Calculated properties

With HSE06, we obtain for the (10-10) surface of InGa3Al2N6 in P31m (4.8 Å film) an ionization potential of 6.33 eV. Calculations on BaMgPtGe2 (100) in I-4m2 (4.4 Å thick film) with HSE06 (remark: doubtful) yield a density of states within about 0.2 eV of the Fermi level of 0.387 states/eV per atom. Calculations on K2CdSnS4 (100) in I-4 (14.5 Å thick film) with PET-OMAD-S (machine-learned potential) yield a surface energy of 0.19 J/m². With r2SCAN, we obtain for the (110) surface of ThRhSb in F-43m (9.4 Å film) a surface energy of 1.18 J/m². Calculations on a neutral Al vacancy (site 1 of 2) in Al2TaNbO8 in C2 (24-atom cell) with PBEsol+SOC yield a net spin moment of the cell of 2.975 μB, a largest spin moment on one atom of 0.570 μB and a largest orbital moment on one atom, in size of 0.003 μB. Calculations on a Ni_As center in tetragonal Cu3AsS4 (site fraction 1/5) with PBEsol+DMFT yield a largest lasting moment of a d shell in the paramagnet of 0.338 μB and a largest instantaneous moment of a d shell of 1.153 μB. Calculations on Lu substituting for La in LaGa2Al2 in I4/mmm (1 in 9) with optB88-vdW (remark: doubtful: it includes the strain energy of another functional's geometry) yield a substitution energy of 1.27 eV. Calculations on an Au_Rh center in Hf2RhAl3 in R-3m (site fraction 1/4) with PBEsol yield a substitution energy of 0.70 eV. Calculations on a Co_Ge center in chalcopyrite CdGeP2 in I-42d (site fraction 1/8) with r2SCAN yield a calculated widest gap near the Fermi level of 0.222 eV and a calculated gap between filled and empty levels of 0.000 eV. In the lab, undoped CdGeP2 (chalcopyrite, I-42d) shows a band gap of 1.8 eV (298 K). Calculations on Hf2CoSn (100) in P2_1/m (5.4 Å thick film) with HSE06 (remark: doubtful: it includes the strain energy of another functional's geometry) yield a surface energy of 1.41 J/m². Calculations on Mg2Cd3S4Te in I-4m2 with SCAN+rVV10 (remark: doubtful: it includes the strain energy of another functional's geometry) yield an energy of formation of -1.05 eV per atom. With PBEsol, we obtain for a neutral V_C center (next to 2 Si) in ordered Sn0.5Si3.5C in Cm (30 atoms/cell) a density of states within about 0.4 eV of the Fermi level of 0.213 states/eV per atom. With PBEsol, we obtain for InAl2N3 in Cm a calculated band gap of 1.67 eV. Calculations on a Ge_Si center (5-fold site) in YIrSi3 in I4mm (site fraction 1/15) with PBEsol yield a density of states within about 0.4 eV of the Fermi level of 0.298 states/eV per atom. With rVV10, we obtain for a (001)-cut slab of NiCuTe (≈12-Å-thick layer, indices in the ordered crystal's lattice basis) a work function of 4.42 eV. Calculations on Hf4Zr3Ti in Pmn21 with HSE06 (remark: doubtful: it includes the strain energy of another functional's geometry) yield an energy of formation of 0.03 eV per atom. With r2SCAN+SOC, we obtain for the (100) surface of Sc5SbSe5 in C2/m (11.5 Å film) (remark: doubtful: it includes the strain energy of another functional's geometry) a surface energy of 1.31 J/m². With HSE06, we obtain for a (001) film of Fe3Co4 (about 10 Å thick ({100} on the underlying cubic axes), with Ni for the outermost Co) (remark: doubtful: the cells may be in different spin or electronic states, so their differences needn't come from the stated change) a net moment of 2.25 μB per atom. With PET-MAD-S 1.6 (machine-learned potential), we obtain for Ba6Au3Cu9Zn2As10 in C2 (close pair) an interaction energy of the pair (negative for attraction) of 0.189 eV. With EV93, we obtain for Rh4Co (100) in C2/m (11.4 Å thick film) a calculated band gap of 0.00 eV. With PET-OMAD-S (machine-learned potential), we obtain for Ca2RuGa3 (10-10) in P6_3/mmc (14.2 Å thick film) a surface energy of 0.76 J/m². Calculations on PbGeSe3 in P2/m with PET-OMat-S (machine-learned potential) (remark: doubtful: it includes the strain energy of another functional's geometry) yield an energy of formation of -0.20 eV per atom. Calculations on Pb2FeTaO6 in Amm2 with vdW-DF (remark: not the ground state; doubtful: the moment doesn't fit the electron count, so bands are partly filled on this k-mesh) yield a largest spin moment on one atom of 3.848 μB. Measurements on Pb2FeTaO6 (alloy, R3m) find an ordered moment of 3.08 μB (for Fe, 10 K, neutron powder diffraction). Calculations on NaO3 (010) in Imm2 (16.2 Å thick film) with HSE03 yield a calculated band gap of 0.00 eV.